With rMS-RPBEl, we obtain for CdIn₂SiO₆ (R3) (+4.5% uniaxial strain parallel to [0001]) an electron effective mass of 0.20 m_0.

Calculations on Ir₂Cu₃Al₃ (P3m1) (+1.5% biaxial (0001) strain at constant perpendicular cell length) with r2SCAN yield a mean NN distance of 2.482 Å, a shortest Ir–neighbor distance in the first coordination shell of 2.440 Å and a maximum first-shell Ir–neighbour separation r_max of 2.785 Å.

Calculations on SnGeO₄ (Cmmm) with sX-LDA yield a calculated direct band gap of 2.821 eV.

With PBEsol+DMFT, we obtain for Sr2RuS4 (I4/mmm) (at 4 GPa) a highest long-lived on-site d-electron moment in the paramagnetic (PM) phase of 0.383 μ_B, a highest instantaneous on-site magnetic moment of the d electrons of 1.560 μ_B and a quasiparticle mass enhancement 1/Z of 1.292.

Calculations on fcc Ni ((110)-plane biaxial strain: +0.5%) with LDA (VWN) yield a D(E) averaged from about 0.2 eV below to about 0.2 eV above EF of 1.731 states/eV per atom, an average vF of 2.761 10⁵ m/s, a spin polarization P close to the Fermi level of -79.56 % and a maximum local spin moment of 0.612 μ_B. Experiment gives unstrained Ni (Fm-3m) an ordered moment of 0.6 μB (for Ni, reduced to saturation at 0 K).

With PBEsol, we obtain for GdAu2Si2 (P4/nmm) a volumetric mass density of 10.95 g/cm3, a mean NN distance of 2.614 Å, an a-axis length of 4.289 Å, a unit-cell parameter c of 10.02 Å and an average nearest-neighbor distance at the 18-coordinate Gd site of 3.338 Å.

Calculations on MoMnAs (P4̄3m) (+1.5% uniaxial strain parallel to [110]) with r2SCAN yield a mean atomic volume of 15.4 A^3/atom.

With rVV10, we obtain for C₄N₅Te₃ (P1̄) a formation energy from the elements of 0.51 eV/atom.

With HSE12+SOC, we obtain for Ca₂Al₃Ga₅ (C222) a calculated bandgap of 0.00 eV.

Calculations on Cu₄ZnGa₃ (R3̄m) with PET-OMat-S (machine-learned potential) yield a lowest zone-center optical phonon frequency (negative if imaginary) of 34.16 cm⁻¹.

Calculations on AlAuB₄ (P6/mmm) (at 9 GPa) with r2SCAN yield a mean atomic volume of 9.1 A^3/atom.

Calculations on Nb7Mo (P4/mmm) (+1.5% biaxial strain in the (110) plane) with r2SCAN yield a mean atomic volume of 17.8 A^3/atom.